Simulation summary

formula; symmetry; system; functional; remark; result; measured
Cu₂Li; P6/mmm; -; DFT-PBEsol; -; "density of states within about 0.2 eV of the Fermi energy 0.279 states/eV per atom; avg. Fermi velocity vF 9.897 10⁵ m/s; isotropic shear modulus μ (Hill approximation) 22.98 GPa; Young's modulus (Voigt–Reuss–Hill average) 63.48 GPa; C11 160.1 GPa; C12 79.41 GPa"; -
Cu3Au-type Cu₃Pt; -; uniaxial strain ε = +2.4% along [001]; DFT (LDA); -; "density of states within about 0.2 eV of the Fermi energy 0.450 states/eV per atom; avg. Fermi velocity vF 5.125 10⁵ m/s; strain energy 2.239 meV per atom"; -
TaNbRu2; P4/mmm; -; DFT-PBEsol; -; "density of states within about 0.2 eV of the Fermi energy 0.874 states/eV per atom; avg. Fermi velocity vF 3.960 10⁵ m/s; isotropic shear modulus μ (Hill approximation) 88.34 GPa; Young's modulus (Voigt–Reuss–Hill average) 237.6 GPa; C11 422.9 GPa; C12 151.4 GPa"; -
NbCu; P63/mmc; -; DFT (LDA); doubtful; "density of states within about 0.2 eV of the Fermi energy 0.666 states/eV per atom; avg. Fermi velocity vF 2.561 10⁵ m/s"; -
β-Pt₂Si; -; -; DFT-PBEsol; -; "density of states within about 0.2 eV of the Fermi energy 0.218 states/eV per atom; isotropic shear modulus μ (Hill approximation) 44.86 GPa; Young's modulus (Voigt–Reuss–Hill average) 126.5 GPa; C11 281.4 GPa; C12 239.2 GPa; C13 208.7 GPa"; -
Heusler ZrNi2In; Fm-3m; -; DFT (LDA); -; "density of states within about 0.2 eV of the Fermi energy 0.780 states/eV per atom; avg. Fermi velocity vF 3.342 10⁵ m/s"; -
CsN₂; I4/mmm; in the CsO₂ lattice; DFT-PBE; -; "density of states within about 0.2 eV of the Fermi energy 0.596 states/eV per atom; avg. Fermi velocity vF 4.014 10⁵ m/s"; -
fluorite-type Ga₂Au; -; -; PW91; -; "density of states within about 0.2 eV of the Fermi energy 0.331 states/eV per atom; avg. Fermi velocity vF 11.38 10⁵ m/s"; -
Al₂Cu; P4/mmm; -; DFT-PBEsol; -; "density of states within about 0.2 eV of the Fermi energy 0.293 states/eV per atom; direction-averaged ωp 7.995 eV; Drude ħω_p (ab-plane component) 7.515 eV; c-axis Drude plasma frequency 8.879 eV; (ρλ)_avg over directions 9.355 10⁻¹⁶ Ω m²; ab-plane ρ × λ 10.33 10⁻¹⁶ Ω m²"; -
TiNi2Sn; Fm-3m; on the lattice of ScNi2Sn; MS2; -; "density of states within about 0.2 eV of the Fermi energy 0.640 states/eV per atom; avg. Fermi velocity vF 3.461 10⁵ m/s; max. atomic spin moment ms 0.000 μ_B"; -
α-Ca; -; [001], [110] shear strain component = +1.5%; vdW-DF; -; "density of states within about 0.2 eV of the Fermi energy 1.200 states/eV per atom; direction-averaged ωp 4.419 eV; (ρλ)_avg over directions 12.00 10⁻¹⁶ Ω m²; strain energy 0.532 meV per atom; stress in shear 0.271 GPa"; -
CaF2-type CoSi₂; -; -; AM05; -; "density of states within about 0.2 eV of the Fermi energy 0.337 states/eV per atom; avg. Fermi velocity vF 7.559 10⁵ m/s; direction-averaged ωp 6.477 eV; (ρλ)_avg over directions 9.188 10⁻¹⁶ Ω m²"; plasma energy = 5.8 eV (optical)
α-Al; -; uniaxial strain ε = -0.5% along [110]; RPBE; -; "density of states within about 0.2 eV of the Fermi energy 0.390 states/eV per atom; avg. Fermi velocity vF 14.92 10⁵ m/s; direction-averaged ωp 12.37 eV; (ρλ)_avg over directions 5.074 10⁻¹⁶ Ω m²; strain energy 0.218 meV per atom; axial stress under uniaxial loading (tensile positive) -0.643 GPa"; unstrained Al (Fm-3m): plasma energy = 14.76 eV (Drude parameter), product of resistivity and mean free path = 7.6 10⁻¹⁶ Ω m² (single crystal, by Fuchs' model, residual resistivity against thickness)
WNb; Pm-3m; -; DFT (LDA); -; density of states within about 0.2 eV of the Fermi energy 0.541 states/eV per atom; -
Na; Im-3m; +0.5% biaxial strain in the (110) plane; vdW-DF2; -; "density of states within about 0.2 eV of the Fermi energy 0.424 states/eV per atom; avg. Fermi velocity vF 11.51 10⁵ m/s; direction-averaged ωp 6.257 eV; (ρλ)_avg over directions 13.83 10⁻¹⁶ Ω m²; strain energy 0.061 meV per atom; average in-plane stress (tensile positive) 0.064 GPa"; unstrained Na (Im-3m): plasma energy = 5.91 eV (from optical plasma edge, core polarisation neglected)
YGa2; P6/mmm; at 1 GPa; DFT-PBEsol; -; "density of states within about 0.2 eV of the Fermi energy 0.415 states/eV per atom; avg. Fermi velocity vF 6.361 10⁵ m/s; direction-averaged ωp 4.897 eV; Drude ħω_p (ab-plane component) 5.190 eV; c-axis Drude plasma frequency 4.250 eV; (ρλ)_avg over directions 14.29 10⁻¹⁶ Ω m²"; -